Simulation summary

At the rev-vdW-DF2 level, B2 CoFe shows a density of states within about 0.2 eV of the Fermi energy of 0.875 states/eV per atom, an average Fermi velocity of 3.453 10⁵ m/s, a degree of spin polarisation around E$_{F}$ of -62.94 % and a maximum local spin moment of 2.718 μB. Experimentally, it has an ordered moment of 2.9 μB (for Fe). At the HSE06 hybrid DFT level, Rb2KPdF6 in I4/m shows a computed bandgap energy of 0.00 eV. According to r2SCAN meta-GGA, Si-III (at 4 GPa) has a unit-cell parameter a of 6.557 Å, a mass density of 2.647 g cm⁻³, an average nearest-neighbor distance of 2.305 Å, a distance from silicon to the closest atom in its first coordination shell of 2.305 Å, a maximum first-shell bond length around silicon of 2.359 Å and a volume strain ε$_{V}$ of -3.874 %. In the lab, Si (Ia-3) at ambient pressure shows a = 6.628 Å (polycrystal, X-ray diffraction). In the lab, Si (Si-III (gamma), cubic, Ia-3) shows a density of 2.559 g/cm³ (metastable, after pressure release). According to HSE06 hybrid DFT, Br$_{4}$CsF$_{4}$Fr$_{3}$ in Amm2 has a computed bandgap energy of 3.98 eV. At the r2SCAN meta-GGA level, Al$_{6}$GaInN$_{8}$ in P3m1 shows a cell volume per atom of 11.1 Å³/atom. At the HISS level, AsCd$_{4}$Cs$_{2}$K$_{2}$P$_{3}$ in Cm shows a direction-averaged hole mass m$_{h}$ (harmonic mean) of 0.174 m₀ and an E$_{mix}$ (ref. CsKCd$_{2}$P$_{2}$ and CsKCd$_{2}$As$_{2}$, both P-3m1) of 2.275 meV per atom. According to GGA-PBEsol, YCrO3 in R-3c (remark: not the ground state) has a cell volume per atom of 10.7 Å³/atom. At the r2SCAN meta-GGA level, 4H-SZn (+2% uniaxial strain parallel to [11-20]) (remark: without LO-TO splitting) shows a highest Γ-point phonon frequency of 338 cm-1. When unstrained SZn (F-43m) is measured, the highest zone-centre phonon is 277 cm⁻¹ (Raman scattering at room temperature). At the SOGGA level, Al$_{4}$LaY in F-43m (with the lattice vectors of YScAl$_{4}$) (remark: without LO-TO splitting) shows a highest Γ-point phonon frequency of 438 cm-1. According to HSE06 hybrid DFT, AuV$_{3}$ in Cmmm (remark: doubtful: it includes the strain energy of another functional's geometry) has a formation energy of 0.00 eV/atom. According to r2SCAN meta-GGA, kesterite Cu2ZnSnSe4 in I-4 (at 4.5 GPa) (remark: without LO-TO splitting) has a highest Γ-point phonon frequency of 246 cm-1. Experimentally, Cu2ZnSnSe4 (I-4) at ambient pressure has a highest zone-centre phonon of 236 cm⁻¹ (powder, Raman). According to MACE-MPA-0 (machine-learned potential), C$_{2}$Y$_{3}$ in P-3m1 has a cell volume per atom of 21.3 Å³/atom. At the optB88-vdW level, C$_{5}$Si$_{2}$TiW$_{2}$ in P3m1 shows a formation energy of 0.16 eV/atom. According to GGA-PBEsol, RaAuSeF in P4/nmm (-0.5% biaxial strain in the (110) plane) has a wavenumber of the lowest-lying optical phonon at the Brillouin zone centre (negative if imaginary) of -55.40 cm-1. At the r2SCAN meta-GGA level, HgNiRhSc in F-43m shows a formation energy of -0.41 eV/atom. According to r2SCAN meta-GGA, MgNa$_{2}$SSe$_{3}$Sn in Cm (with the lattice vectors of MgAg$_{2}$SnSSe$_{3}$) (remark: without LO-TO splitting) has a highest Γ-point phonon frequency of 349 cm-1. At the SevenNet-l3i5 (machine-learned potential) level, Rb2BaSrSb2 in P-4m2 (remark: without LO-TO splitting) shows a highest Γ-point phonon frequency of 82 cm-1. According to HSE06 hybrid DFT, Ga$_{4}$NP$_{2}$Sb in P3m1 has a density of states within about 0.2 eV of the Fermi energy of 0.083 states/eV per atom. At the HSEsol level, B2 MnNi (-0.8% uniaxial strain parallel to [110]) shows a density of states within about 0.2 eV of the Fermi energy of 0.129 states/eV per atom, a degree of spin polarisation around E$_{F}$ of 100 %, a maximum local spin moment of 4.026 μB, a strain energy per atom of 0.435 meV per atom and a uniaxial stress σ (positive in tension) of -1.697 GPa. According to r2SCAN meta-GGA, K2Pb2O3 in I213 has a static dielectric constant of 9.7. According to rSCAN, Hf2WSi6 in C222 has a density of states within about 0.2 eV of the Fermi energy of 0.212 states/eV per atom. At the GGA-PBEsol level, Ti2C in Cmcm shows a formation energy of -0.65 eV/atom. At the SevenNet-l3i5 (machine-learned potential) level, Ge$_{5}$Sn in P3m1 (at 4.5 GPa) shows a wavenumber of the lowest-lying optical phonon at the Brillouin zone centre (negative if imaginary) of 42.96 cm-1. At the r2SCAN+SOC level, LuNa$_{2}$S$_{3}$ScSe in Pm shows a formation energy of -2.03 eV/atom. According to HSE06+D3(BJ), InS$_{3}$Y in Cmc2$_{1}$ (with the lattice vectors of ScInS$_{3}$) (remark: without LO-TO splitting) has a highest Γ-point phonon frequency of 411 cm-1. At the PET-MAD-S 1.6 (machine-learned potential) level, GaTi$_{2}$Zn in P4/mmm shows a wavenumber of the lowest-lying optical phonon at the Brillouin zone centre (negative if imaginary) of 157.8 cm-1. At the r2SCAN meta-GGA level, NaCd2AlSe4 in I-4 (at 2 GPa) shows a wavenumber of the lowest-lying optical phonon at the Brillouin zone centre (negative if imaginary) of 39.95 cm-1, an average high-frequency dielectric constant of 5.234, a long-wavelength index of refraction (isotropic average) of 2.288 and a birefringence (n$_{e}$ − n$_{o}$) of -0.016. At the GGA-PBEsol level, AlRh$_{2}$Ti in Fm-3m shows a wavenumber of the lowest-lying optical phonon at the Brillouin zone centre (negative if imaginary) of 155.8 cm-1. At the MACE-MPA-0 (machine-learned potential) level, Cr$_{4}$TaTi in F-43m (ε$_{biax}$ = +2% in the (110) plane) shows a strain energy per atom of 9.048 meV per atom and an average in-plane stress (tensile positive) of 5.256 GPa. At the AM05 level, Cd2Mg2STe3 in P3m1 shows a conduction-band effective mass of 0.14 m₀. At the DFT-LDA level, AsSeCl in P3m1 (remark: doubtful) shows an average high-frequency dielectric constant of 11.56 and a long-wavelength index of refraction (isotropic average) of 3.400. At the GGA-PBEsol level, KRb3Pt2H4 in P-4m2 shows a cell volume per atom of 25.3 Å³/atom.